With HSE06@PBE, we obtain for SnGeSe2 (Cm, #8) a theoretical Eg of 0.98 eV.
Calculations on Sr2CuO2I2 (I4/mmm, #139) (uniaxial [110] strain of -0.8%) with PBE+D3(BJ) yield a mean ε_trans of 0.259 %.
With PBEsol, we obtain for PVO3 (P4mm, #99) (5 GPa) a total magnetic moment per atom of 0.24 μ_B/atom.
With revPBE+D3(BJ), we obtain for LaGa2 (P6/mmm, #191) (-0.5% biaxial strain parallel to (0001)) a DOS within ~0.2 eV of EF of 0.500 states/eV per atom, an average electron speed at the Fermi level of 5.142 10⁵ m/s, an E_strain of 0.689 meV per atom and an average in-plane stress (σxx + σyy)/2 (tensile > 0) of -0.933 GPa.
With PBEsol, we obtain for Ge2SSe (Pmm2, #25) (with the lattice vectors of Sn2SSe) a theoretical Eg of 0.38 eV. Experiment gives unstrained Ge2SSe (alloy, Pnma) a band gap of 1.38 eV (polarised absorption and photoreflectance).
With PET-MAD-S 1.6 (machine-learned potential), we obtain for zinc silicon nitride (R3m, #160) a GH of 99.22 GPa, a Hill Young's modulus EH of 252.7 GPa, a single-crystal elastic constant C11 of 348.7 GPa, a single-crystal elastic constant C12 of 113.4 GPa, a single-crystal elastic constant C13 of 95.03 GPa and a single-crystal elastic constant C33 of 368.7 GPa.
With PET-MAD-S 1.6+D3(BJ) (machine-learned potential), we obtain for Al4Te2SeS (P3m1, #156) an atomic volume of 27.1 Å³ per atom.
With PBEsol, we obtain for Cd2ZnS2Se (Imm2, #44) (uniaxial [100] strain of +3%) a maximum distance from Zn to its first-shell neighbors of 2.476 angstrom and a mean ε_trans of -1.032 %.
With r²SCAN, we obtain for Li6AsPO8 (P23, #195) a harmonic mean of the directional hole effective masses of 1.948 mₑ.
Calculations on TiTaRe2 (Pmmm, #47) (+1% biaxial strain parallel to (010)) with PBEsol yield a maximum distance from Ti to its first-shell neighbors of 2.767 angstrom and a lattice strain Δd/d0 of the (010) planes of -0.887 %.
Calculations on CrMoS6 (P4/mmm, #123) (4 GPa) with vdW-DF-C09 yield an atomic volume of 22.8 Å³ per atom.
Calculations on NaLiNb2O6 (R3, #146) (+0.5% biaxial strain parallel to (10-10)) with PBE yield an atomic volume of 11.8 Å³ per atom.
Calculations on Sc2Ta2Al3 (P6/mmm) with WC (remark: doubtful: it includes the strain energy of another functional's geometry) yield a heat of formation of -0.33 eV atom⁻¹.
With PBEsol, we obtain for In6PNAs2Sb2 (Cm, #8) an atomic volume of 27.0 Å³ per atom.
Calculations on CuSn3 (Pm-3m, #221) with WC yield a DOS within ~0.2 eV of EF of 0.440 states/eV per atom.
With PBEsol, we obtain for FeNbO2S2 (Pm, #6) (8 GPa) an atomic volume of 12.5 Å³ per atom.
Calculations on S (P3121) with PBE yield a minimum optical phonon frequency ω_min at the Γ point (imaginary modes negative) of 47.86 cm⁻¹.
With PET-MAD-S 1.6 (machine-learned potential), we obtain for strontium aluminum tantalate (P4/mmm, #123) (uniaxial [100] strain of +0.5%) an E_strain of 0.285 meV per atom and a uniaxial stress (+ tensile, − compressive) of 1.524 GPa.
Calculations on GeBi2Te4 (I-4m2, #119) with PW91 yield a heat of formation of -0.06 eV atom⁻¹. When GeBi2Te4 (R-3m) is measured, the formation enthalpy is -149.8 kJ/mol (298 K, EMF).
With HSE06@PBE, we obtain for an isolated sheet of magnesium thioaluminate a theoretical Eg of 3.18 eV.
With PBE, we obtain for RuNiGaAl (P4mm, #99) (-1% biaxial strain parallel to (001)) a DOS within ~0.2 eV of EF of 0.349 states/eV per atom and an average electron speed at the Fermi level of 5.301 10⁵ m/s.
With r²SCAN, we obtain for Cs3K3FeO4 (P6_3mc, #186) a largest single-site spin moment (m_max) of 3.910 μB.
With MACE-MPA-0 (machine-learned potential), we obtain for PbSrHf2O6 (Pmm2) a heat of formation of -3.13 eV atom⁻¹.
Calculations on TiCoZn2 (Fm-3m, #225) with r²SCAN yield a DOS within ~0.2 eV of EF of 0.540 states/eV per atom and an average electron speed at the Fermi level of 3.648 10⁵ m/s.